{"formula": "tetragonal La2Ir4GaAs3", "sg": "P-4m2, tetragonal", "case": "neutral Ir-on-La antisite defect, supercell size: 30 atoms", "xc": "HSE03", "electronic density of states near the Fermi level (within about 0.4 eV) [states/eV per atom]": 0.405}
{"formula": "Ba2SrB2O6", "sg": "C2/m", "case": "(100) surface, 8.5 Å film", "xc": "N12", "EA [eV]": 1.3}
{"formula": "tetragonal TiNiGe", "sg": "P4/nmm, tetragonal", "case": "Ta replacing Ti, substituted fraction x = 1/8", "xc": "PBEsol", "electronic density of states near the Fermi level (within about 0.4 eV) [states/eV per atom]": 0.584}
{"formula": "tetragonal Nb2Ni9Cu", "sg": "P4/mmm, tetragonal", "case": "vanadium replacing Nb, substituted fraction x = 1/8", "xc": "PBEsol", "ΔE_sub [eV]": 0.3}
{"formula": "triclinic CsSnGaF6", "sg": "P1, triclinic", "case": "neutral F vacancy (site 4 of 6), supercell size: 27 atoms", "xc": "HSE12s", "calculated widest DOS gap near the Fermi level EF [eV]": 2.128, "calculated occupied-unoccupied gap [eV]": 1.677, "net spin magnetisation per cell [μ_B]": 1, "maximum spin magnetic moment on a single atom [μ_B]": 0.108}
{"formula": "RhAsS", "sg": "P213", "case": "(001) surface, 11.5 Å film", "xc": "HSE06", "average nearest-neighbor distance ⟨dNN⟩ [Å]": 2.297, "geometric slab thickness excluding atomic radii [Å]": 9.943, "shortest interatomic contact [Å]": 2.228}
{"formula": "Ni3Te2Se4", "sg": "C2/m", "xc": "LDA", "remark": "doubtful: it includes the strain energy of another functional's geometry", "enthalpy of formation [eV/atom]": -0.2}
{"formula": "monoclinic Ba2Nb2O7", "sg": "C2/m, monoclinic", "case": "(1 1 0) surface, 18.6 Å thick", "xc": "r2SCAN+rVV10", "surface energy [J m-2]": 0.6}
{"formula": "Ba2ScTaO6", "sg": "P4/mmm", "xc": "HISS", "cell volume per atom [Å³/atom]": 14}
{"formula": "monoclinic HfTi4MoN6", "sg": "C2/m, monoclinic", "xc": "PBEsol", "Debye temperature derived from elastic moduli [K]": 745.4}
{"formula": "tetragonal Ir5CoAl4", "sg": "P4/mmm, tetragonal", "xc": "PBEsol", "unit-cell parameter a [Å]": 2.973, "lattice constant c [Å]": 14.93, "crystal density [g/cm^3]": 14.19, "average nearest-neighbor distance ⟨dNN⟩ [Å]": 2.563, "shortest interatomic contact [Å]": 2.546}
{"formula": "LiLa2RuO6", "sg": "P21/c", "experiment": "ordered moment 2.2 μB (powder, for Ru, neutron diffraction)", "xc": "vdW-DF2", "remark": "not the ground state", "maximum spin magnetic moment on a single atom [μ_B]": 1.911}
{"formula": "tetragonal Ba5Sr4Mg", "sg": "P4/mmm, tetragonal", "xc": "LDA", "remark": "doubtful: it includes the strain energy of another functional's geometry", "enthalpy of formation [eV/atom]": 0.0}
{"formula": "tetragonal KGdTe4", "sg": "P4/nbm, tetragonal", "case": "(1 0 0) surface, 10.1 Å thick", "xc": "PBEsol", "average nearest-neighbor distance ⟨dNN⟩ [Å]": 2.983, "geometric slab thickness excluding atomic radii [Å]": 8.759, "shortest interatomic contact [Å]": 2.799}
{"formula": "Sc6Ge2PS3", "sg": "P-1", "case": "Se substituting for S (site 1 of 2), 1 in 9", "xc": "r2SCAN+rVV10", "electronic density of states near the Fermi level (within about 0.4 eV) [states/eV per atom]": 0.230}
{"formula": "trigonal Fe9PtPd2", "sg": "P-3m1, trigonal", "case": "(0001) surface, 19.1 Å thick", "xc": "PBEsol", "electronic density of states near the Fermi level (within about 0.2 eV) [states/eV per atom]": 1.137, "electron spin polarization in an energy window around EF [%]": -63.11, "maximum spin magnetic moment on a single atom [μ_B]": 2.836}
{"formula": "low-temperature orthorhombic NaCN", "sg": "Pmmn", "case": "(001) surface, 9.7 Å film", "xc": "MS1", "remark": "doubtful: it includes the strain energy of another functional's geometry", "surface energy [J m-2]": 0.5}
{"formula": "monoclinic SrCF", "sg": "C2/m, monoclinic", "xc": "PBEsol", "incompressibility [GPa]": 56}
{"formula": "BaSr3Pd", "sg": "I4mm", "case": "(100) surface, 6.0 Å film", "xc": "r²SCAN", "electronic density of states near the Fermi level (within about 0.2 eV) [states/eV per atom]": 0.726}
{"formula": "rock-salt TaC", "sg": "Fm-3m", "case": "Zr substituting for Ta, 1 in 27", "xc": "PBEsol", "electronic density of states near the Fermi level (within about 0.4 eV) [states/eV per atom]": 0.306}
{"formula": "Mg2YAg", "sg": "Cmcm", "xc": "HISS", "electronic density of states near the Fermi level (within about 0.4 eV) [states/eV per atom]": 0.492}
{"formula": "Mn4GeS8", "sg": "R-3m", "case": "neutral N interstitial, 26-atom cell, from the pure elements", "xc": "BEEF-vdW", "remark": "doubtful: it includes the strain energy of another functional's geometry", "formation enthalpy [eV]": 2.7}
{"formula": "monoclinic Ti4Nb3MoFe4", "sg": "P2/m, monoclinic", "xc": "MACE-MPA-0 (machine-learned potential)", "incompressibility [GPa]": 162}
{"formula": "monoclinic FrVTe2", "sg": "C2/c, monoclinic", "xc": "HSE06", "remark": "doubtful: it includes the strain energy of another functional's geometry", "enthalpy of formation [eV/atom]": -0.9}